Computed values

[r²SCAN+rVV10] Sc14Os3Te8 (space group P4/mnc): mean atomic volume = 23.7 Å³ per atom
[r²SCANh] PrWN3 (space group Pna21): high-frequency dielectric constant ε_∞ = 10.45, frequency of the lowest-lying optic mode at the zone centre = 82 cm-1, maximum phonon frequency ω_max at Γ (with NAC) = 1000 cm-1
[r²SCAN+rVV10] V5K3O14 (space group No. 2): modulus of rigidity (G) = 8 GPa, Young's modulus E = 21 GPa
[r2SCAN meta-GGA] CdAu6Y2 (space group No. 71): total magnetic moment per atom = 0.00 μB per atom
[r2SCAN meta-GGA] GaO(213) slab (space group No. 139): specific surface energy = 0.80 J m-2
[r²SCAN+rVV10] ScLiP2S6(0001) slab (space group No. 163): specific surface energy = 0.13 J m-2
[HSE06 hybrid DFT] Be5CdSe6 (space group No. 4): mean atomic volume = 18.8 Å³ per atom
[an optimally tuned hybrid (PBE-based, with a spin-orbit correction)] chalcopyrite GaAgTe2: calculated lowest direct band gap minus fundamental band gap from the optimally tuned hybrid = 0.00 eV
[r²SCAN+rVV10] AlScBr4Cl2 (space group No. 5): K_0 = 17 GPa
[r2SCAN meta-GGA] YNbO8Se2 (space group No. 64): density ρ = 4.77 g/cc, decomposition energy ΔE_d (compound minus competing phases) = -15 meV/atom, E_coh = 5.33 eV per atom
[r²SCAN+rVV10] BeSnN2 (space group I-42d): K_0 = 172 GPa
[r²SCAN+rVV10] 2H ε-GaSe: mean atomic volume = 24.5 Å³ per atom; vs lab value: volume = 24.14 Å³/atom (diffraction)
[r2SCAN meta-GGA] Cu2PmBS4(11-21) slab (space group No. 152): specific surface energy = 0.64 J m-2
[r2SCAN meta-GGA] ZnCdGe2As4 (space group No. 82): mean atomic volume = 23.9 Å³ per atom
[r2SCAN meta-GGA] NiUC2 (space group No. 129): ΔE_f = -0.20 eV per atom
[strained cells' levels (r²SCAN, without spin-orbit coupling)] NbAu2CuTe4 (space group No. 111), temperature: 600, bands: hse06, carriers: electrons, doping: 19: deformation potential Ξ of the conduction band = 1.9 eV
[DFT (PBEsol)] BiIn(21-30) slab (space group No. 187): specific surface energy = 0.31 J m-2
[r2SCAN meta-GGA] wurtzite AlN, temperature: 500: c-axis κ_lat at 500 K from first-principles Boltzmann transport (r²SCAN) = 149.87 W/mK
[r2SCAN meta-GGA] In2Re7Y3 (space group No. 166): K_0 = 194 GPa
[HSE06 hybrid DFT] Al2CaSb2 (space group No. 166): calculated direct band gap = 1.27 eV
[r²SCAN+rVV10] Ag2HgSnTe4 (space group I-4), (101) surface: specific surface energy = 0.35 J m-2
[r2SCAN meta-GGA] AgLaCaSeS2(011) slab (space group No. 44): specific surface energy = 0.44 J m-2
[r²SCAN+rVV10] SnMgN2 (space group No. 166): total magnetic moment per atom = 0.00 μB per atom
[r²SCAN+rVV10] cristobalite-like BPO4: ΔE_f = -2.52 eV per atom
[HSE06 hybrid DFT] CaCo2O4 (space group Pnma), temperature: 300: lattice thermal cond. κ_latt ∥ c (T = 300 K, HSE06, Boltzmann eq.) = 19.24 W/mK
[r2SCAN meta-GGA] Lu5TiPt6 (space group Amm2): density ρ = 14.54 g/cc, decomposition energy ΔE_d (compound minus competing phases) = 41 meV/atom, E_coh = 6.31 eV per atom, N(E_F) = 0.68 per eV per atom
[r2SCAN meta-GGA] marcasite-type OsP2 (space group No. 58): density ρ = 9.44 g/cc, decomposition energy ΔE_d (compound minus competing phases) = -129 meV/atom, E_coh = 5.57 eV per atom; vs lab value: density = 9.47 g/cm³ (orthorhombic)
[r²SCAN+DMFT at 600 K, paramagnetic] Co3Bi2O9 (space group No. 197), double counting: following, kelvin: 600: charge gap of the paramagnetic DMFT solution = 0.0 eV
[r2SCAN meta-GGA] Al3PtLi2O6 (space group No. 166): ratio of the second-largest to the largest principal plasma energy = 1, solar absorptance of a flat surface = 69 %, visible light transmission (VLT) at 10 nm film thickness = 83 %, localised surface plasmon Q factor (−ε_1/ε_2) for 633 nm light = 0.00, R at 633 nm = 14 %, polarization contrast in reflectance at 633 nm = 3 points
[r²SCAN+U] Ni2Bi4O9 (space group No. 14): density ρ = 9.43 g/cc, decomposition energy ΔE_d (compound minus competing phases) = 45 meV/atom
[r2SCAN meta-GGA] Sc6N5(131) slab (space group No. 12): work function Φ = 2.50 eV
[r2SCAN meta-GGA] Ti7ScO12(110) slab (space group No. 29): work function Φ = 3.17 eV